According to DFT-LDA, the neutral point defect O$_{i}$ in ordered GaAs$_{0.25}$P$_{0.75}$ (P$\bar{4}$3m) (32-atom supercell) has a theoretical largest E$_g$ near the Fermi energy of 0.951 eV and a theoretical energy gap between occupied and unoccupied states of 0.951 eV. When GaAs0.25P0.75 (alloy, F-43m) is measured, the band gap is 2.12 eV (300 K, indirect, single-crystal epitaxial film, optical measurement).
According to PBE0, the neutral point defect V$_{Si}$ in Ge$_2$SiN$_4$ (Cc) (28-atom supercell) (remark: doubtful) has a theoretical largest E$_g$ near the Fermi energy of 2.371 eV.
According to hybrid DFT (HSE06), a neutral Rb vacancy in RbNiCl3 (P63/mmc) (30-atom cell) has a theoretical largest E$_g$ near the Fermi energy of 3.320 eV, a theoretical energy gap between occupied and unoccupied states of 0.082 eV, a M$_{tot}$ per cell of 11 μB and a largest local spin magnetic moment μ$_{spin}$ of 1.563 μB.
At the DFT (PBEsol) level, the neutral point defect O$_{i}$ in Zn$_2$GaAl$_3$O$_8$ (R$\bar{3}$m) (28-atom supercell) shows a theoretical largest E$_g$ near the Fermi energy of 3.042 eV and a theoretical energy gap between occupied and unoccupied states of 3.042 eV.
At the DFT (r2SCAN) level, the point defect Cd$_{In}$ in Sc$_2$InN$_3$ (P$\bar{3}$m1) (1 of 8 replaced) shows a theoretical largest E$_g$ near the Fermi energy of 1.231 eV and a theoretical energy gap between occupied and unoccupied states of 0.000 eV.
At the r2SCAN+rVV10 level, the point defect Bi$_{S}$ in KAuS (Cmcm) (1 of 8 replaced) shows a theoretical largest E$_g$ near the Fermi energy of 1.278 eV and a theoretical energy gap between occupied and unoccupied states of 0.572 eV.
According to PBE0@PBE, a neutral Te vacancy (site 4 of 4) in Ge7S2SeTe4 (Cm) (42-atom cell) has a theoretical largest E$_g$ near the Fermi energy of 1.141 eV and a theoretical energy gap between occupied and unoccupied states of 1.141 eV.
According to DFT-LDA, a neutral Ti-on-Ge antisite in Mg2TiGeO6 (R3) (40-atom cell) has a theoretical largest E$_g$ near the Fermi energy of 3.387 eV and a theoretical energy gap between occupied and unoccupied states of 3.387 eV.
According to DFT (r2SCAN), the point defect As$_{Te}$ in Cd$_3$Se$_2$Te (P3m1) (1 of 4 replaced) (remark: doubtful: the moment doesn't fit the electron count, so bands are partly filled on this k-mesh) has a theoretical largest E$_g$ near the Fermi energy of 0.381 eV and a theoretical energy gap between occupied and unoccupied states of 0.000 eV.
At the optB86b-vdW level, zinc-blende cadmium(II) telluride (F$\bar{4}$3m) shows a theoretical largest E$_g$ near the Fermi energy of 0.509 eV and a theoretical energy gap between occupied and unoccupied states of 0.509 eV. Measurements on CdTe (F-43m) find a band gap of 1.47 eV (300 K).
At the DFT-LDA level, O substituting for N in BN (Fmm2) (under +0.75% of biaxial strain in the (010) plane, 1 in 12) shows a theoretical largest E$_g$ near the Fermi energy of 2.896 eV and a theoretical energy gap between occupied and unoccupied states of 0.000 eV. Experiment gives undoped BN (phase not stated) a band gap of 6.0 eV.
At the LAK level, the point defect In$_{Zn}$ in stannite copper zinc tin sulphide (1 of 4 replaced) shows a theoretical largest E$_g$ near the Fermi energy of 0.339 eV and a theoretical energy gap between occupied and unoccupied states of 0.000 eV.
At the PBE+D4 level, BiSb3S2Te4 (Cm) shows a theoretical largest E$_g$ near the Fermi energy of 0.383 eV and a theoretical energy gap between occupied and unoccupied states of 0.383 eV.
At the mBJ level, the neutral point defect V$_{Cu}$ (site 4 of 4) in InCu$_7$O$_4$ (P2/m) (24-atom supercell) shows a theoretical largest E$_g$ near the Fermi energy of 0.546 eV and a theoretical energy gap between occupied and unoccupied states of 0.000 eV.
At the HSEsol level, normal spinel Mg2TiO4 (Fd-3m) shows a theoretical largest E$_g$ near the Fermi energy of 6.298 eV and a theoretical energy gap between occupied and unoccupied states of 6.298 eV.
At the r2SCAN+rVV10 level, the neutral point defect V$_{O}$ (next to 3 Al and 1 Cu) in AuCuAl$_2$O$_4$ (P$\bar{6}$m2) (32-atom supercell) shows a theoretical largest E$_g$ near the Fermi energy of 1.397 eV and a theoretical energy gap between occupied and unoccupied states of 1.397 eV.
At the DFT-LDA level, the neutral point defect V$_{B}$ in GaBS$_2$ (P$\bar{6}$m2) (32-atom supercell) (remark: doubtful: the moment doesn't fit the electron count, so bands are partly filled on this k-mesh) shows a theoretical largest E$_g$ near the Fermi energy of 0.456 eV and a theoretical energy gap between occupied and unoccupied states of 0.000 eV.
At the HSE06@PBE level, the neutral point defect P$_{As}$ (site 1 of 2) in ordered AlP$_{0.25}$As$_{0.75}$ (Pmm2) (32-atom supercell) shows a theoretical largest E$_g$ near the Fermi energy of 1.994 eV and a theoretical energy gap between occupied and unoccupied states of 1.994 eV.
According to DFT (r2SCAN), a neutral Al-on-P antisite (site 3 of 3) in Ga4Al2P3As3 (P3m1) (36-atom cell) (remark: doubtful: the moment doesn't fit the electron count, so bands are partly filled on this k-mesh) has a theoretical largest E$_g$ near the Fermi energy of 0.664 eV and a theoretical energy gap between occupied and unoccupied states of 0.000 eV.
According to HSE06@PBE, the neutral point defect Hf$_{Zr}$ in Hf$_2$ZrSe$_6$ (P$\bar{3}$m1) (36-atom supercell) has a theoretical largest E$_g$ near the Fermi energy of 0.926 eV and a theoretical energy gap between occupied and unoccupied states of 0.926 eV.
At the hybrid DFT (HSE06) level, S substituting for N in Al6C3N2 (R-3m) (1 in 6) (remark: doubtful) shows a theoretical largest E$_g$ near the Fermi energy of 0.791 eV, a M$_{tot}$ per cell of 0.342 μB and a largest local spin magnetic moment μ$_{spin}$ of 0.007 μB.
According to DFT (PBE), the point defect Bi$_{Se}$ in ordered CdTe$_{0.75}$Se$_{0.25}$ (P$\bar{4}$3m) (1 of 4 replaced) has a theoretical largest E$_g$ near the Fermi energy of 0.387 eV and a theoretical energy gap between occupied and unoccupied states of 0.000 eV.
According to rSCAN, aluminium antimonide (I$\bar{4}$m2) (at a (001) biaxial strain of -1.5%) has a theoretical largest E$_g$ near the Fermi energy of 1.289 eV and a theoretical energy gap between occupied and unoccupied states of 1.289 eV. In experiments on unstrained AlSb (F-43m), the band gap is 1.62 eV (300 K).
At the AM05 level, ScAgO$_2$ (P6$_3$/mmc) shows a theoretical largest E$_g$ near the Fermi energy of 2.154 eV and a theoretical energy gap between occupied and unoccupied states of 2.154 eV. As measured, ScAgO2 (R-3m) has an optical gap of 3.8 eV (powder, diffuse reflectance).
At the hybrid DFT (HSE06) level, a neutral N interstitial in Sc3In2N5 (C2/m) (30-atom cell) (remark: doubtful) shows a theoretical largest E$_g$ near the Fermi energy of 1.208 eV.
According to hybrid DFT (HSE06), the neutral point defect V$_{Ga}$ (site 1 of 2) in ScGa$_2$AlN$_4$ (P3m1) (32-atom supercell) (remark: doubtful) has a theoretical largest E$_g$ near the Fermi energy of 1.538 eV, a theoretical energy gap between occupied and unoccupied states of 1.538 eV and a M$_{tot}$ per cell of 3 μB.
According to PBE+D3(BJ), the neutral point defect V$_{C}$ (site 1 of 5) in C$_5$Si (P3m1) (+0.75% biaxial strain in the (0001) plane (cubic {111}), 54-atom supercell) has a theoretical largest E$_g$ near the Fermi energy of 0.359 eV and a theoretical energy gap between occupied and unoccupied states of 0.359 eV.
According to r2SCAN+D3(BJ)-ATM, the neutral point defect V$_{N}$ (next to 2 Ta) in Ta$_3$NbN$_4$O$_4$ (Cm) (36-atom supercell) has a theoretical largest E$_g$ near the Fermi energy of 1.436 eV and a theoretical energy gap between occupied and unoccupied states of 0.000 eV.
At the mBJ level, a neutral Sn interstitial in SnSi4C5 (I-4m2) (50-atom cell) shows a theoretical largest E$_g$ near the Fermi energy of 0.514 eV and a theoretical energy gap between occupied and unoccupied states of 0.333 eV.
At the HSE06@PBE level, the neutral point defect O$_{i}$ in ordered Mg$_{0.5}$Zn$_{0.5}$O (Amm2) (-0.5% biaxial strain in the (10$\bar{1}$0) plane, 32-atom supercell) shows a theoretical largest E$_g$ near the Fermi energy of 3.241 eV and a theoretical energy gap between occupied and unoccupied states of 3.241 eV. As measured, Mg0.5Zn0.5O (alloy) has a band gap of 4.5 eV (film, metastable solid solution).
According to HSE06@PBE, W2Mo2SSe7 (P3m1) has a theoretical largest E$_g$ near the Fermi energy of 1.248 eV and a theoretical energy gap between occupied and unoccupied states of 1.248 eV.
At the HSEsol level, the neutral point defect V$_{Ti}$ (6-fold site) in BST 50/50 (P4mm) (30-atom supercell) shows a theoretical largest E$_g$ near the Fermi energy of 1.070 eV, a theoretical energy gap between occupied and unoccupied states of 0.000 eV, a M$_{tot}$ per cell of 4 μB and a largest local spin magnetic moment μ$_{spin}$ of 0.565 μB. In experiments on Ba0.5Sr0.5TiO3 (alloy, Pm-3m), the optical gap is 3.2 eV (film, spin-coated at 8000 rpm on Si, annealed at 850 C, Tauc plot from reflectance).